Simulation summary

aluminum nitride (Fm-3m) | GGA-PBEsol | bulk modulus 258 GPa; vs expt.: bulk modulus 295 GPa (powder, diamond anvil cell equation of state)
Bi₂FeAlO₆ (R3), +3% uniaxial strain along [0001] | PW91 (remark: doubtful) | electron band mass 9.10 mₑ
ScInAl₂N₄ (I-4), -1% biaxial strain in the (001) plane | GGA-PBEsol | static dielectric constant ε0 10.7
Ge₅SiN₈ (Pm), +3.6% shear strain between [010] and [001] | r²SCAN | calculated Eg (direct) 2.795 eV
BaPbO₂S (P4/mmm) | revTPSS | calculated band gap 0.00 eV
Bi₄SeTe₅ (R-3m) | optB88-vdW | mean atomic volume 35.1 Å3/atom
3C-silicon carbide (F-43m) | rev-vdW-DF2 | ρ 3.186 g cm⁻³ | mean nearest-neighbour (NN) spacing 1.893 angstrom | lattice parameter along the a axis 4.372 angstrom | min. NN distance for Si 1.893 angstrom; vs expt.: density 3.22 g/cm³ (β, face-centered cubic, X-ray density), a = 4.36 Å (β, cubic, 300 K)
Li₃Ga (Fm-3m) | GGA-PBEsol | ρ 2.423 g cm⁻³